tetragonal Tl6SeI4 (thallium selenide iodide) [P4/mnc, #128] by revTPSS → lattice parameter along the a axis 9.215 Å, c-axis length 9.779 Å [measured: a = 9.178, c = 9.675 Å (diffraction)]
CsTbCdSe3 [Cmcm] by r2SCAN0 → lattice parameter along the a axis 4.278 Å, lattice constant b 16.099 Å, c-axis length 11.171 Å [measured: a = 4.261, b = 15.832, c = 11.11 Å (153 K, diffraction, on the paper's own axes)]
A15 V3Ga [Pm-3n] by optB88-vdW → lattice parameter along the a axis 4.768 Å [measured: a = 4.82 Å (powder)]
perovskite KCoF3 [Pm-3m] by BLYP → lattice parameter along the a axis 4.154 Å [measured: a = 4.069 Å (perovskite)]
orthorhombic CeTe3 (cerium tritelluride) [Cmcm, #63] by LDA → lattice parameter along the a axis 4.329 Å, lattice constant b 24.778 Å, c-axis length 4.329 Å [measured: b = 26.02 Å (single crystal, X-ray diffraction, on the paper's own axes)]
hetaerolite (zinc manganese oxide) by B3LYP → lattice parameter along the a axis 5.743 Å, c-axis length 9.434 Å [measured: a = 5.72, c = 9.245 Å (hetaerolite)]
NbIr [P4/mmm] by BLYP → lattice parameter along the a axis 2.916 Å, c-axis length 3.942 Å [measured: a = 2.848, c = 3.863 Å (diffraction)]
SrHI3O9 [P21/c] by PBE → lattice parameter along the a axis 7.231 Å, lattice constant b 16.593 Å, c-axis length 7.533 Å, unit-cell angle β 92.26 °
tetragonal LiBa4Ga5Se12 [P-421c, #114] by vdW-DF2 → lattice parameter along the a axis 14.173 Å, c-axis length 6.738 Å [measured: a = 13.591, c = 6.515 Å (93 K, diffraction)]
spinel CuV2S4 by PBE → lattice parameter along the a axis 9.836 Å [measured: a = 9.824 Å (spinel)]
orthorhombic Th2S3 (dithorium trisulfide) [Pnma, #62] by r2SCAN0 → lattice parameter along the a axis 10.827 Å, lattice constant b 3.924 Å, c-axis length 11.040 Å [measured: a = 10.99, b = 3.96, c = 10.85 Å (diffraction, on the paper's own axes)]
monoclinic CrS (chromous sulfide) [C2/c, #15] by r2SCAN → lattice parameter along the a axis 3.812 Å, lattice constant b 5.896 Å, c-axis length 6.064 Å, unit-cell angle β 100.96 °
cubic Ni2MnIn [Fm-3m, #225] by PBE → lattice parameter along the a axis 6.060 Å [measured: a = 6.068 Å (L2_1)]
trigonal SrBi2O6 [P-31m, #162] by B3LYP → lattice parameter along the a axis 5.614 Å, c-axis length 5.427 Å [measured: a = 5.541, c = 5.34 Å (diffraction)]
monoclinic MoOCl2 (molybdenum oxide dichloride) [C2/m, #12] by r2SCAN+D3 → lattice parameter along the a axis 12.913 Å, lattice constant b 3.757 Å, c-axis length 6.522 Å, unit-cell angle β 105.48 ° [measured: a = 12.721, b = 3.755, c = 6.524 Å (monoclinic NbOCl2-type layered, on the paper's own axes)]
cubic KB6 (potassium hexaboride) [Pm-3m, #221] by rev-vdW-DF2 → lattice parameter along the a axis 4.207 Å [measured: a = 4.232 Å]
alpha-niobium(IV) oxide by B3LYP → lattice parameter along the a axis 13.829 Å, c-axis length 6.003 Å [measured: a = 13.7, c = 5.987 Å (low-temperature tetragonal, 298 K)]
monoclinic MoF5 (molybdenum(V) fluoride) [C2/m, #12] by LDA → lattice parameter along the a axis 9.197 Å, lattice constant b 13.838 Å, c-axis length 4.861 Å, unit-cell angle β 98.34 ° [measured: a = 9.65, b = 14.245, c = 5.31 Å (293 K, powder XRD, on the paper's own axes)]
C14 HfMn2 by vdW-DF-cx → lattice parameter along the a axis 4.836 Å, c-axis length 8.046 Å [measured: a = 4.995, c = 8.213 Å (diffraction)]
perovskite YTiO3 [Pnma] by vdW-DF2 → lattice parameter along the a axis 5.795 Å, lattice constant b 7.801 Å, c-axis length 5.424 Å [measured: a = 5.689, b = 7.609, c = 5.335 Å (293 K, diffraction, on the paper's own axes)]
alpha-niobium hemicarbide [Pnma, #62] by r2SCAN → lattice parameter along the a axis 10.967 Å, lattice constant b 3.092 Å, c-axis length 4.974 Å
filled skutterudite PrFe4P12 by r2SCAN → lattice parameter along the a axis 7.796 Å [measured: a = 7.812 Å (single crystal, 300 K, synchrotron X-ray azimuthal scan)]
Pr2Te4O11 [C2/c] by r2SCAN+D4 → lattice parameter along the a axis 12.710 Å, lattice constant b 5.254 Å, c-axis length 16.355 Å, unit-cell angle β 105.89 °
CsTmCdTe3 [Cmcm] by PBE → lattice parameter along the a axis 4.514 Å, lattice constant b 17.369 Å, c-axis length 11.811 Å [measured: a = 4.457, b = 16.824, c = 11.696 Å (293 K, diffraction, on the paper's own axes)]